| Compound | Space group | Case | Functional | Remark | Highest-frequency Γ mode without LO–TO splitting [cm^-1] | experimental value |
|---|---|---|---|---|---|---|
| NiMoSi | F4̄3m, no. 216 | - | DFT-PBEsol | without LO-TO splitting | 300 | - |
| TiPbN₂ | R3̄m, no. 166 | - | MACE-MPA-0 (machine-learned potential) | without LO-TO splitting | 474 | - |
| HfSiC₂ | P6₃mc, no. 186 | - | DFT-PBEsol | without LO-TO splitting | 836 | - |
| Zn₃Na₂Te₄ | P4̄3m, no. 215 | - | PET-OMAD-S (machine-learned potential) | without LO-TO splitting | 273 | - |
| t-zirconium(IV) oxide | - | uniaxial strain ∥ [110]: +3% | DFT-PBEsol | without LO-TO splitting | 632 | unstrained ZrO2 (tetragonal, P42/nmc): highest zone-centre phonon = 648 cm⁻¹ (powder, Raman spectroscopy) |
| Al₃GaP₂Sb₂ | P4̄m2, no. 115 | - | SevenNet-l3i5 (machine-learned potential) | without LO-TO splitting | 370 | - |
| MoTi₂ZrN₄ | R3m, no. 160 | - | PET-MAD-S 1.6 (machine-learned potential) | without LO-TO splitting | 570 | - |
| MnW | Pm3̄m, no. 221 | - | PET-OMat-S (machine-learned potential) | not the ground state; without LO-TO splitting | 143 | - |
| ordered CdSe₀.₅Te₀.₅ | Pmn2₁, no. 31 | - | PBEsol+D3 | without LO-TO splitting | 202 | - |
| NiSi2 | Fm-3m | - | DFT-PBEsol | without LO-TO splitting | 331 | - |
| Pb₆SiO₈ | P6₃mc, no. 186 | - | MACE-MPA-0 (machine-learned potential) | without LO-TO splitting | 815 | - |
| CuAu-type copper indium selenide | - | -2% equibiaxial strain in (001) | PET-OMat-S (machine-learned potential) | without LO-TO splitting | 205 | unstrained CuInSe2 (I-42d): highest zone-centre phonon = 212 cm⁻¹ (unpolarised far-infrared reflectivity) |
| GaSrLiP₂ | I4̄m2, no. 119 | uniaxial strain ∥ [110]: -2% | DFT-PBEsol | without LO-TO splitting | 463 | - |
| CuAu-ordered In₀.₅Ga₀.₅Sb | - | - | PET-OMat-S (machine-learned potential) | without LO-TO splitting | 191 | - |
| orthorhombic barium metatitanate | - | (010) biaxial strain, ε_∥ = +2%, ε_⊥ = 0 | DFT-PBEsol | without LO-TO splitting | 542 | unstrained BaTiO3 (Amm2): highest zone-centre phonon = 532 cm⁻¹ (Raman scattering) |
| NbP (niobium monophosphide) | I4₁md, no. 109 | - | PET-MAD-S 1.6 (machine-learned potential) | without LO-TO splitting | 360 | highest zone-centre phonon = 389.2 cm⁻¹ (non-centrosymmetric body-centred tetragonal (NbAs type), single crystal, 300 K, polarized micro-Raman) |
| TiMo2 | I4/mmm | - | EAM (force field) | without LO-TO splitting | 273 | - |
| Si (elemental silicon) | C2/m, no. 12 | +0.8% equibiaxial strain in (001) | PET-OMat-S (machine-learned potential) | without LO-TO splitting | 519 | unstrained Si (diamond, Fd-3m): highest zone-centre phonon = 521 cm⁻¹ (Raman scattering) |
| AuCu2Pt | F-43m | - | SevenNet-l3i5 (machine-learned potential) | without LO-TO splitting | 145 | - |
| Mo₃Ta₃N₄ | P4mm, no. 99 | uniaxial strain ∥ [110]: -0.5% | DFT (r2SCAN) | without LO-TO splitting | 610 | - |
| zinc-blende indium mononitride | - | -4.5% equibiaxial strain in (001) | DFT-PBE | without LO-TO splitting | 485 | InN (F-43m): highest zone-centre phonon = 457 cm⁻¹ (film, Raman scattering) |
| Fe₃Si (triiron silicide) | Pm3̄m, no. 221 | keeping the Fe₃Ge lattice | DFT-PBE | without LO-TO splitting | 298 | - |
| Ti₃Ca₂BaO₉ | Cmmm, no. 65 | - | rigid-ion Morse (force field) | without LO-TO splitting | 794 | - |
| L12 ZrIr3 | Pm-3m | +1% biaxial strain in the (001) plane | DFT (r2SCAN) | doubtful: differences from other cells or methods may come from unequal k-meshes, smearings or other settings; without LO-TO splitting | 203 | - |
| AlGa₂N₃ | Immm, no. 71 | uniaxial strain ∥ [100]: -1% | DFT-PBEsol | without LO-TO splitting | 615 | - |
| Pb₂ZrHfBa₄O₁₂ | P4/mmm, no. 123 | - | SevenNet-0 (machine-learned potential) | without LO-TO splitting | 718 | - |
| In₂BiLaO₆ | R32, no. 155 | - | DFT (r2SCAN) | without LO-TO splitting | 641 | - |
| ordered TiSi₀.₅Ge₀.₅ | Pmmm, no. 47 | +1.2% equibiaxial strain in (100) | DFT-PBE | without LO-TO splitting | 352 | - |
| Ca₄NSbBr₂ | I4̄m2, no. 119 | - | PET-OMAD-S (machine-learned potential) | without LO-TO splitting | 508 | - |
| Ag5PS4Cl2 | Amm2 | +3.38% shear strain between [001] and [100] | DFT-PBEsol | without LO-TO splitting | 501 | - |
| VN (vanadium(III) nitride) | P6₃mc, no. 186 | - | DFT-PBEsol | without LO-TO splitting | 663 | - |
| Th2Fe17 | R-3m | - | MACE-MPA-0 (machine-learned potential) | without LO-TO splitting | 236 | - |